DFT results

When Ta3VSi4 [Pmm2, #25] is calculated with LDA, the density of states within about 0.2 eV of the Fermi energy is 0.395 states/eV per atom.

We ran TPSS on double perovskite OsLiBa2O6 (+1.5% biaxial strain in the (111) plane) and found that its density of states within about 0.2 eV of the Fermi energy is 0.432 states/eV per atom, its degree of spin polarisation around EF is 81.85 % and its max. atomic spin moment ms is 0.421 Bohr magnetons.

We ran LDA on D019 Ti3Ga [P63/mmc] (remark: doubtful) and found that its density of states within about 0.2 eV of the Fermi energy is 0.735 states/eV per atom.

We ran PBEsol on TaBaO3 [Pm-3m, #221] (-2% biaxial strain in the (001) plane) and found that its density of states within about 0.2 eV of the Fermi energy is 0.220 states/eV per atom, its strain energy is 16.06 meV/atom and its mean biaxial stress (tension positive) is -9.630 GPa.

When a nanosheet of NbCrSe4 (+1.2% biaxial strain in its plane) is calculated with PW91, the density of states within about 0.2 eV of the Fermi energy is 0.282 states/eV per atom, the degree of spin polarisation around EF is 20.71 %, the max. atomic spin moment ms is 2.551 Bohr magnetons, the strain energy is 1.572 meV/atom and the mean normal membrane stress (tension positive) is 0.700 N/m.

We ran r2SCAN on ordered Sn0.375Si0.125Ge0.5 [P-43m, #215] (-0.8% biaxial strain in the (001) plane) and found that its density of states within about 0.2 eV of the Fermi energy is 0.013 states/eV per atom.

When TaRuBa2O6 [P4/mmm, #123] (+1.2% biaxial strain in the (001) plane) is calculated with LDA, the density of states within about 0.2 eV of the Fermi energy is 0.346 states/eV per atom, the degree of spin polarisation around EF is -21.52 % and the max. atomic spin moment ms is 0.700 Bohr magnetons.

When ordered W0.5Mo0.5N [P3m1, #156] is calculated with r2SCAN, the density of states within about 0.2 eV of the Fermi energy is 0.614 states/eV per atom.

We ran PBEsol on Co [Fm-3m, #225] (at 5 GPa) and found that its density of states within about 0.2 eV of the Fermi energy is 1.120 states/eV per atom, its Fermi-surface average of vF is 3.800 10⁵ m/s, its degree of spin polarisation around EF is -72.55 %, its max. atomic spin moment ms is 1.660 Bohr magnetons, its isotropically averaged Drude plasma energy is 7.560 eV and its product of resistivity and electron mean free path, averaged over directions is 4.427 10⁻¹⁶ Ω m². Experimentally, Co (P63/mmc) has a product of resistivity and mean free path of 12.2 10⁻¹⁶ Ω m² (film, by Fuchs' model, Fuchs-Sondheimer fit of resistivity against thickness). Experimentally, Co (P63/mmc) at ambient pressure has a plasma energy of 3.97 eV (Drude fit by eye to infrared optical constants). Experimentally, Co (cubic close-packed (fcc), nanocrystalline, Fm-3m) has an ordered moment of 1.8 μB (film, 21.6 nm, for Co, 300 K, SQUID magnetometry).

When MoP [P-6m2, #187] (+2.4% uniaxial strain along [11-20]) is calculated with PBE, the density of states within about 0.2 eV of the Fermi energy is 0.433 states/eV per atom, the Fermi-surface average of vF is 5.705 10⁵ m/s, the strain energy is 6.733 meV/atom and the uniaxial stress (tension positive) is 6.124 GPa.

We ran PBE on double perovskite CoIrSr2O6 [I4/m, #87] and found that its density of states within about 0.2 eV of the Fermi energy is 0.456 states/eV per atom, its degree of spin polarisation around EF is -58.78 % and its max. atomic spin moment ms is 2.777 Bohr magnetons.

We ran LDA on a nanosheet of Ge3S2Te3Se and found that its density of states within about 0.2 eV of the Fermi energy is 0.472 states/eV per atom.

We ran WC on AlNi4Ti [F-43m, #216] and found that its density of states within about 0.2 eV of the Fermi energy is 0.873 states/eV per atom.

We ran MS2 on LaIr5 [P6/mmm] and found that its density of states within about 0.2 eV of the Fermi energy is 1.246 states/eV per atom.

We ran PBEsol on NiFeSbBr [P3m1, #156] and found that its density of states within about 0.2 eV of the Fermi energy is 1.274 states/eV per atom, its Fermi-surface average of vF is 1.765 10⁵ m/s, its degree of spin polarisation around EF is -65.26 % and its max. atomic spin moment ms is 2.069 Bohr magnetons.

We ran r2SCAN on hexagonal YPdAl [P-62m] (-3% biaxial strain in the (11-20) plane) and found that its density of states within about 0.2 eV of the Fermi energy is 0.657 states/eV per atom.

We ran revPBE on BiGa2Br [P-6m2, #187] and found that its density of states within about 0.2 eV of the Fermi energy is 0.243 states/eV per atom.

We ran LDA on SbTaBi2F2 [P-6m2, #187] and found that its density of states within about 0.2 eV of the Fermi energy is 0.384 states/eV per atom.

We ran LAK on V2Hf3N5 [Immm, #71] (on the lattice of Ti3V2N5) and found that its density of states within about 0.2 eV of the Fermi energy is 0.604 states/eV per atom.

We ran LDA on CsCl-type FeTi (+3.6% biaxial strain in the (001) plane) (remark: doubtful) and found that its density of states within about 0.2 eV of the Fermi energy is 0.390 states/eV per atom.

We ran r2SCAN on simple cubic Sn and found that its density of states within about 0.2 eV of the Fermi energy is 0.546 states/eV per atom and its Fermi-surface average of vF is 13.55 10⁵ m/s.

We ran WC on In2AgNiPd [P3m1, #156] (+1.5% biaxial strain in the (0001) plane) and found that its density of states within about 0.2 eV of the Fermi energy is 0.513 states/eV per atom.

When AlCo [Pm-3m, #221] (on the lattice of IrAl) is calculated with r2SCAN, the density of states within about 0.2 eV of the Fermi energy is 0.575 states/eV per atom, the Fermi-surface average of vF is 4.545 10⁵ m/s and the max. atomic spin moment ms is 0.630 Bohr magnetons.

When AlB2-type LuB2 [P6/mmm, #191] (-1.5% biaxial strain in the (0001) plane) is calculated with PBEsol, the density of states within about 0.2 eV of the Fermi energy is 0.298 states/eV per atom, the Fermi-surface average of vF is 6.879 10⁵ m/s, the strain energy is 7.517 meV/atom and the mean biaxial stress (tension positive) is -7.189 GPa.

When a nanosheet of Ta2PdS5Se (+3% uniaxial strain along a shortest lattice vector) is calculated with RPBE, the density of states within about 0.2 eV of the Fermi energy is 0.149 states/eV per atom.

When ZrSi3C2Ge2 [P3m1] is calculated with LDA, the density of states within about 0.2 eV of the Fermi energy is 0.337 states/eV per atom.

When CuCo2 [P-3m1, #164] (+3% biaxial strain in the (0001) plane, other dimensions held) is calculated with PBEsol, the density of states within about 0.2 eV of the Fermi energy is 0.739 states/eV per atom, the Fermi-surface average of vF is 3.722 10⁵ m/s, the degree of spin polarisation around EF is -55.60 %, the max. atomic spin moment ms is 1.636 Bohr magnetons, the strain energy is 28.06 meV/atom and the mean biaxial stress (tension positive) is 13.10 GPa.

We ran vdW-DF2 on Zr2CN [R-3m, #166] and found that its density of states within about 0.2 eV of the Fermi energy is 0.285 states/eV per atom and its Fermi-surface average of vF is 7.424 10⁵ m/s.

When Ir2TiHfSi4 [Pm, #6] is calculated with r2SCAN, the density of states within about 0.2 eV of the Fermi energy is 0.493 states/eV per atom.

We ran PBEsol on ordered W0.6Mo0.4N [P-6m2, #187] (+1.6% uniaxial strain along [11-20], other dimensions held) and found that its density of states within about 0.2 eV of the Fermi energy is 0.567 states/eV per atom, its strain energy is 4.962 meV/atom and its uniaxial stress (tension positive) is 9.789 GPa.

We ran PBE on Pt6GeIn [P4/mmm, #123] (at 1.5 GPa) and found that its density of states within about 0.2 eV of the Fermi energy is 0.500 states/eV per atom.

When NbWO4 [Cmmm, #65] (on the lattice of WVO4) is calculated with LAK, the density of states within about 0.2 eV of the Fermi energy is 0.469 states/eV per atom.